Computed values

At the HISS level, the Ru(In) defect in Pd₃In in Pm3̄m (1 out of 8) (remark: doubtful) shows a net spin magnetic moment per cell of 3.281 μ_B. At the r2SCAN+rVV10 level, NbW in Cmmm shows a computed VBM–CBM gap of 0.00 eV. According to PET-OMat-S (machine-learned potential), the Ge(Si) defect in Y₂PtSi₃ in P6/mmm (1 out of 12) has a ΔE_sub of 0.28 eV. At the SCAN+rVV10 level, a (112̄0)-oriented surface of Ga₂Al₂NP₃ in P3m1 (film thickness 3.7 Å) shows a computed VBM–CBM gap of 2.62 eV. According to r²SCAN, Ca3Ag6Sn5Si in Fmm2 has a density of states N(E) averaged over approximately E_F ± 0.4 eV of 0.331 states/eV per atom and a ΔE_mix vs. I4/mmm CaAg₂Si₂ and I4/mmm CaAg₂Sn₂ of 10.76 meV per atom. At the r2SCAN+D3(BJ) level, Sc₃CF₃ in R3̄ shows a cell volume per atom of 13.1 A^3/atom. At the WC level, Pd2Ni in Immm shows a density of states N(E) averaged over approximately E_F ± 0.2 eV of 1.605 states/eV per atom, a mean Fermi speed of 2.536 10⁵ m/s, a spin polarization around the Fermi energy of -76.99 % and a largest single-site spin moment (m_max) of 0.902 μ_B. At the r2SCAN+D3(BJ) level, a two-dimensional (2D) nanosheet of NbVS₅ in P2₁/m (N = 2 layers) shows a density of states N(E) averaged over approximately E_F ± 0.2 eV of 0.353 states/eV per atom. At the GGA-PBEsol level, a (110)-oriented surface of MoMnFeGa in F4̄3m (film thickness 4.1 Å) shows a mean distance to the closest neighbouring atom of 2.417 angstrom, a separation of the film's two opposite outermost atomic planes of 2.635 angstrom and a smallest interatomic separation of 2.378 angstrom. At the r²SCAN level, the Ge(Ag) defect (site 1 of 2) in Ag₃PS₄ in Pmn2₁ (1 out of 12) shows a lattice parameter a of 7.930 angstrom, a unit cell dimension b of 6.709 angstrom, a c-axis lattice parameter of 6.496 angstrom, an average distance from the dopant site to its 4 nearest neighbors of 2.556 angstrom and a ΔV/V (per-atom volumes) of 0.526 %. According to r²SCAN, YCuS₂ in Pnma has a cell volume per atom of 20.7 A^3/atom. In the lab, it shows a volume of 21.06 Å³/atom (diffraction). At the PET-OMat-S (machine-learned potential) level, a (001)-oriented surface of La₂NiAgZn in P2₁/m (film thickness 20.7 Å) shows an E_surf of 0.60 J/m2.